DFT results

Within PET-MAD-S 1.6 (machine-learned potential), Tl4ClBr3 (space group Cmmm) is found to have a Hill shear modulus of 7.94 GPa and a Young's modulus E in the Hill approximation of 21.19 GPa.
SnZrGe2 (space group P3m1) was studied in DFT-PBE, where its mean atomic volume equals 24 Å3/atom.
Experimentally, GaN (P63mc) has a volume of 11.52 Å³/atom (diffraction). GaN (space group P63/mmc) was studied in rev-vdW-DF2, where its mean atomic volume equals 12 Å3/atom.
Within PET-MAD-S 1.6 (machine-learned potential), WMoC (space group R3m) is found to have an E_f of -0.1 eV per atom.
Within SevenNet-0 (machine-learned potential), NaCdSb (space group Pnma) (-2.4% equibiaxial strain in (100)) is found to have an E(ε) − E(0) of 4.638 meV per atom and a mean in-plane stress (negative in compression) of -1.133 GPa.
YSiGeTaO8 (space group I-4m2) was studied in DFT-r2SCAN, where its electron effective mass m* equals 1.90 m0.
Within DFT (LDA), GaAlB2P4 (space group Pmm2) is found to have a mean atomic volume of 18 Å3/atom.
Within MACE-MPA-0 (machine-learned potential), HfMoCN (space group P-6) is found to have an elastic stiffness coefficient c44 of 69.24 GPa, a Poisson's ratio νH in the Hill approximation of 0.386, an isotropic aggregate VP of 5.523 km s⁻¹, a polycrystalline transverse sound velocity of 2.384 km s⁻¹ and a Debye temperature ΘD from the average sound velocity of 351.3 K.
CuScGaO4 (space group R3m) was studied in SevenNet-l3i5 (machine-learned potential), where its lowest optical phonon frequency at Γ (imaginary shown as negative) equals 83.60 cm^-1.
EuGaBi4 (space group Pnma) was studied in PBE+U, where its E_f equals -0.3 eV per atom.
Sc2InN3 (space group P-3m1) was studied in DFT (LDA), where its E_f equals -1.6 eV per atom.
Within DFT (LDA), Fe2PtNi (space group P2/m) is found to have a N(E) within ~0.2 eV of EF of 0.949 states/eV per atom, a spin polarization near the Fermi level of -44.25 % and a largest local spin magnetic moment μ_spin of 2.752 Bohr magnetons.
Within PW91, Ga7PSb6 (space group R3m) is found to have a N(E) within ~0.4 eV of EF of 0.042 states/eV per atom.
Within DFT-PBE, TiTaC2 (space group P4/mmm) is found to have an a of 3.123 angstrom, a length of lattice vector c of 4.400 angstrom, a density ρ of 9.784 g/cm3 and an avg. NN distance rNN of 2.200 angstrom.
A sheet of MoS2 (on the lattice of VS2) was studied in DFT-r2SCAN, where its E_vac − EF equals 5.2 eV.
Within DFT-PBE, La3FeAl2O9 (space group P4/mmm) (-3% uniaxial strain along [001]) (remark: doubtful: the k-mesh, or the interpolation on it, may be too coarse) is found to have a magnetic moment of 0.2 μB/atom.
Ti4In2CN (space group P-3m1) was studied in MACE-MPA-0 (machine-learned potential), where its Hill shear modulus equals 81.41 GPa, its Young's modulus E in the Hill approximation equals 205.5 GPa, its elastic stiffness coefficient c11 equals 260.0 GPa, its elastic stiffness coefficient c12 equals 94.56 GPa, its elastic stiffness coefficient c13 equals 76.06 GPa and its elastic stiffness coefficient c33 equals 282.2 GPa.
Cu2InAlO4 (space group P-3m1) was studied in PBE+D3, where its Hill shear modulus equals 46.22 GPa, its Young's modulus E in the Hill approximation equals 125.0 GPa, its elastic stiffness coefficient c11 equals 188.1 GPa, its elastic stiffness coefficient c12 equals 79.82 GPa and its elastic stiffness coefficient c13 equals 98.18 GPa.
yavapaiite-type BaGeP2O8 (-2% uniaxial strain parallel to [100]) was studied in CHGNet 0.3.0 (machine-learned potential), where its E(ε) − E(0) equals 1.226 meV per atom and its longitudinal stress in uniaxial tension (+) or compression (−) equals -1.521 GPa.
Ga2AsSb (space group P-4m2) (at 3 GPa) was studied in DFT-PBE, where its a equals 5.244 angstrom, its length of lattice vector c equals 3.029 angstrom, its density ρ equals 6.700 g/cm3, its avg. NN distance rNN equals 2.705 angstrom, its d_min(Sb–first shell) equals 2.807 angstrom and its largest Sb–ligand distance in the first coordination shell equals 3.314 angstrom.
Sc4InN5 (space group I4/mmm) ([110] axis strained by +3%, remaining dimensions unchanged) was studied in PET-OMat-S+D3(BJ) (machine-learned potential), where its E(ε) − E(0) equals 10.92 meV per atom and its longitudinal stress in uniaxial tension (+) or compression (−) equals 9.506 GPa.
Within PET-OMAD-S (machine-learned potential), LiPSe2 (space group Cc) is found to have a Hill shear modulus of 16.47 GPa, a Young's modulus E in the Hill approximation of 39.90 GPa, a Poisson's ratio νH in the Hill approximation of 0.212, an isotropic aggregate VP of 3.327 km s⁻¹, a polycrystalline transverse sound velocity of 2.012 km s⁻¹ and a Debye temperature ΘD from the average sound velocity of 244.0 K.
Within DFT (LDA), WIr3O8 (space group P2/m) is found to have a mean atomic volume of 10 Å3/atom.
Sr2RuSnO6 (space group I4/m) (P = 10 GPa) was studied in DFT-r2SCAN (remark: doubtful: the run may have ended in a false, metastable or unconverged electronic or spin state), where its N(E) within ~0.2 eV of EF equals 0.496 states/eV per atom, its spin polarization near the Fermi level equals -100 % and its largest local spin magnetic moment μ_spin equals 1.089 Bohr magnetons.